Computed values

La2CI2 in P-3m1, trigonal / DFT-HSE06 / computed smallest direct gap 0.95 eV
TiMgO2 in P63/mmc, hexagonal / r²SCANh / computed smallest direct gap 2.16 eV / D_calc 4.67 g/cm3 / energy relative to competing phases 49 meV atom⁻¹
SnRa2K4As4 in P63cm, hexagonal / DFT-HSE06 / computed smallest direct gap 1.10 eV
h-iron(II,III) oxide in Cmcm, orthorhombic / DFT-r2SCAN / computed smallest direct gap 0.50 eV
RbCdSb in P-6m2 / DFT-HSE06 / computed smallest direct gap 0.76 eV
sodium bismuth titanate in P4mm, tetragonal / DFT-HSE06 / computed smallest direct gap 3.99 eV [lab value: Bi0.5Na0.5TiO3 (rhombohedral perovskite, R3c): band gap = 3.07 eV (powder, UV-vis absorption)]
Pb5Cs4 in I4, tetragonal / DFT-HSE06 / computed smallest direct gap 1.12 eV
potassium auride in Fm-3m, cubic / DFT-PBE / computed smallest direct gap 2.34 eV
ZnLi2SiSe4 in Pna21, orthorhombic / HSEsol / computed smallest direct gap 3.62 eV / D_calc 3.95 g/cm3
AuLi3O in Pm-3m, cubic / r²SCANh / computed smallest direct gap 1.57 eV / computed SOC-corrected band gap 0.97 eV / D_calc 6.44 g/cm3 / energy relative to competing phases 147 meV atom⁻¹
SrSn2 in Fd-3m / DFT-PBE / computed smallest direct gap 1.88 eV
Ti2La2Ge2O11 in C2/m, monoclinic / DFT-HSE06 / computed smallest direct gap 4.09 eV
gallium phosphate in Cmm2, orthorhombic / DFT-r2SCAN / computed smallest direct gap 5.52 eV [lab value: GaPO4 (P3121): band gap = 7.1 eV]
PdFeKF6 in Pmma, orthorhombic / DFT-HSE06 / computed smallest direct gap 2.97 eV / D_calc 3.82 g/cm3
PtSr2H6 in Cmce, orthorhombic / DFT-HSE06 / computed smallest direct gap 2.12 eV
Mn4RbAsSe3 in Amm2, orthorhombic / DFT-r2SCAN / computed smallest direct gap 1.42 eV
BeRbP in C2/m, monoclinic / DFT-HSE06 / computed smallest direct gap 2.81 eV
Mn4LiSb3 in I-4m2, tetragonal / r²SCAN+rVV10 / computed smallest direct gap 0.34 eV
GaInTe2 in C2/m, monoclinic / r²SCANh / computed smallest direct gap 1.24 eV / D_calc 5.29 g/cm3
CoSrI4 in I41/a, tetragonal / r²SCAN+U+rVV10 / computed smallest direct gap 2.29 eV
HgLiO in I4/mmm, tetragonal / DFT-HSE06 / computed smallest direct gap 2.54 eV
AlInBaSe4 in I222, orthorhombic / DFT-HSE06 / computed smallest direct gap 3.37 eV
Rb4N8I2 in Pmm2, orthorhombic / r²SCAN+rVV10 / computed smallest direct gap 3.68 eV
palladium oxide in Fm-3m, cubic / DFT-r2SCAN / computed smallest direct gap 1.17 eV [lab value: PdO (P42/mmc): band gap = 1.0 eV]
Cu2NaRbO4 in P-1, triclinic / DFT-HSE06 / computed smallest direct gap 3.02 eV
ZnTl2Br4 in P21/m, monoclinic / DFT-HSE06 / computed smallest direct gap 4.27 eV
tantalum pentoxide in C2, monoclinic / DFT-HSE06 / computed smallest direct gap 4.42 eV [lab value: Ta2O5 (Amm2): band gap = 4.0 eV (powder, diffuse reflectance)]
TaAlCaO5 in C2/c, monoclinic / DFT-HSE06 / computed smallest direct gap 5.65 eV
MnLi2O2 in Immm, orthorhombic / DFT-HSE06 / computed smallest direct gap 2.55 eV / D_calc 3.42 g/cm3
PtICl in P-1 / r²SCAN+rVV10 / computed smallest direct gap 1.03 eV
Mn5K2F12 in R-3, rhombohedral / r²SCAN+U / computed smallest direct gap 2.92 eV
AgK2P in Cmcm, orthorhombic / HSEsol / computed smallest direct gap 1.86 eV / D_calc 3.28 g/cm3 / energy relative to competing phases -41 meV atom⁻¹